DFT results

1. Cu₂ZnSnSe₄ [I4̄2m]: r²SCAN (remark: without LO-TO splitting) highest-frequency Γ mode without LO–TO splitting 228 cm⁻¹; vs expt.: Cu2ZnSnSe4 (I-4): highest zone-centre phonon 236 cm⁻¹ (powder, Raman)
2. Ni2AgZn [P4/mmm], at 6 GPa: PET-OMat-S (machine-learned potential) (remark: without LO-TO splitting) highest-frequency Γ mode without LO–TO splitting 253 cm⁻¹
3. CaTlAlS₄ [Cmcm]: PET-MAD-S 1.6 (machine-learned potential) (remark: without LO-TO splitting) highest-frequency Γ mode without LO–TO splitting 470 cm⁻¹
4. PGaSO₆ [P312]: r2SCAN+D3(BJ) (remark: without LO-TO splitting) highest-frequency Γ mode without LO–TO splitting 713 cm⁻¹
5. Ti6N [P-31m], +1.5% biaxial strain in the (0001) plane: HSE (remark: without LO-TO splitting) highest-frequency Γ mode without LO–TO splitting 547 cm⁻¹
6. Cu2AgAl3 [P4/mmm]: EAM (force field) (remark: doubtful: it relaxed to a cell whose proportions differ from the given one's by over 8%; without LO-TO splitting) highest-frequency Γ mode without LO–TO splitting 267 cm⁻¹
7. hexagonal VSi₂: PET-OMat-S (machine-learned potential) (remark: without LO-TO splitting) highest-frequency Γ mode without LO–TO splitting 423 cm⁻¹
8. TiF [R3̄m], at 6 GPa: rVV10 (remark: without LO-TO splitting) highest-frequency Γ mode without LO–TO splitting 542 cm⁻¹
9. SeO₂ [P4₂/mbc]: MACE-MPA-0+D3(BJ) (machine-learned potential) (remark: without LO-TO splitting) highest-frequency Γ mode without LO–TO splitting 855 cm⁻¹
10. LiScSTe [Cc]: r²SCAN (remark: without LO-TO splitting) highest-frequency Γ mode without LO–TO splitting 348 cm⁻¹
11. K2PbGeBr6 [R3], at 3 GPa: HSE (remark: without LO-TO splitting) highest-frequency Γ mode without LO–TO splitting 176 cm⁻¹
12. ordered ZnSn₀.₅Ge₀.₅N₂ [I4̄], under uniaxial strain of +0.5% in the [001] direction: r²SCAN (remark: without LO-TO splitting) highest-frequency Γ mode without LO–TO splitting 719 cm⁻¹
13. HgMn₃STe₃ [Amm2]: GGA-PBEsol (remark: not the ground state; without LO-TO splitting) highest-frequency Γ mode without LO–TO splitting 301 cm⁻¹
14. SrZnO2 [Pnma], at 4 GPa: GGA-PBEsol (remark: without LO-TO splitting) highest-frequency Γ mode without LO–TO splitting 643 cm⁻¹
15. Ti₂W₂Ru [I4/mmm]: GGA-PBEsol (remark: without LO-TO splitting) highest-frequency Γ mode without LO–TO splitting 341 cm⁻¹
16. Ag₂AsS₃ [Imm2], -4.5% biaxial strain parallel to (100): HSE (remark: doubtful: it relaxed to a cell whose proportions differ from the given one's by over 8%; without LO-TO splitting) highest-frequency Γ mode without LO–TO splitting 412 cm⁻¹
17. B₅PAsSb₃ [R3m], +1.5% (101̄0) biaxial strain, out-of-plane dimension fixed: r²SCAN (remark: without LO-TO splitting) highest-frequency Γ mode without LO–TO splitting 723 cm⁻¹
18. InAl₂PAs₂ [Immm], keeping the GaAl₂PAs₂ lattice: PET-OMat-S (machine-learned potential) (remark: without LO-TO splitting) highest-frequency Γ mode without LO–TO splitting 305 cm⁻¹
19. MgTaIrZn [F-43m]: GGA-PBEsol (remark: without LO-TO splitting) highest-frequency Γ mode without LO–TO splitting 309 cm⁻¹
20. BeZn₅SSe₅ [Pm], at 1.5 GPa: GGA-PBEsol (remark: without LO-TO splitting) highest-frequency Γ mode without LO–TO splitting 493 cm⁻¹
21. HgZnSTe [I212121], +0.75% uniaxial strain along [001]: GGA-PBEsol (remark: without LO-TO splitting) highest-frequency Γ mode without LO–TO splitting 294 cm⁻¹
22. AgCu₅ [P4/mmm], at 5 GPa: r²SCAN (remark: without LO-TO splitting) highest-frequency Γ mode without LO–TO splitting 263 cm⁻¹
23. PbO2 [C2/m], at 6 GPa: SevenNet-0 (machine-learned potential) (remark: without LO-TO splitting) highest-frequency Γ mode without LO–TO splitting 627 cm⁻¹; vs expt.: PbO2 (P42/mnm) at ambient pressure: highest zone-centre phonon 653 cm⁻¹ (Raman)
24. Li3TaO4 [C2/m], +2% biaxial strain in the (001) plane: r²SCAN (remark: without LO-TO splitting) highest-frequency Γ mode without LO–TO splitting 762 cm⁻¹